* AgF2, sheet: MS2 calculated band gap 0.0 eV
* ordered CuIn0.5Al0.5O2 (P-3m1, trigonal): r²SCAN+D3(BJ) (remark: doubtful) hole mass (harmonic mean over directions) 3.367 m_e
* cubic lithium bismuthide: revPBE+D3(BJ) (remark: without LO-TO splitting) highest zone-center phonon 381 cm-1
* indium bismuthide (InBi) (Pmmn, orthorhombic): DFT-r2SCAN (remark: doubtful) energy relative to the F-43m structure 79.31 meV/atom
* Bi8Se9 (R-3m), on the lattice of Bi8Te9: rev-vdW-DF2 density of states within about 0.4 eV of the Fermi level 0.179 states/eV per atom
* ordered Sn0.125Si0.875 (P-43m, cubic), -1% (001) biaxial strain: DFT-PBE energy relative to the unstrained cell 2.053 meV/atom, mean in-plane stress, positive in tension -1.498 GPa
* GeSi7C8 (P3m1), -1% uniaxial strain along [0001]: DFT-r2SCAN hole mass (harmonic mean over directions) 0.632 m_e, energy relative to the unstrained cell 1.837 meV/atom, uniaxial stress, positive in tension -5.620 GPa
* PtNiCu3 (R3m), +3% biaxial strain in the (0001) plane, other dimensions held: DFT (LDA) magnetic moment 0.1 μB/atom
* Au3Zn (Pm-3m): optB88-vdW formation energy -0.1 eV/atom
* rubidium calcium niobate (RbCa2Nb3O10) (P4/mmm, tetragonal): DFT-r2SCAN volume 14 Å³/atom [observed: volume = 13.88 Å³/atom (298 K, diffraction)]
* HgMnSi (F-43m): SevenNet-l3i5 (machine-learned potential) (remark: not the ground state) lowest optical phonon at the zone centre (negative if imaginary) 125.6 cm⁻¹
* VMn2Tl (Fm-3m, cubic), cell parameters taken from VMn2Al: BLYP (remark: doubtful) density of states within about 0.2 eV of the Fermi level 0.843 states/eV per atom, mean Fermi velocity 1.847 10⁵ m/s, spin polarisation near the Fermi level -82.46 %, largest spin moment on one atom 1.321 μB
* InBN2 (P3m1, trigonal): DFT-PBEsol lowest optical phonon at the zone centre (negative if imaginary) 175.1 cm⁻¹
* lead zirconate (PbZrO3) (I4/mcm, tetragonal): DFT (LDA) calculated smallest direct gap 2.172 eV
* KAlSnO4 (P31c, trigonal): DFT-PBEsol calculated smallest direct gap 2.678 eV
* manganese orthotellurate (Mn3TeO6) (R-3, rhombohedral), +2% (0001) biaxial strain: PBE+U (remark: not the ground state) largest spin moment on one atom 4.529 μB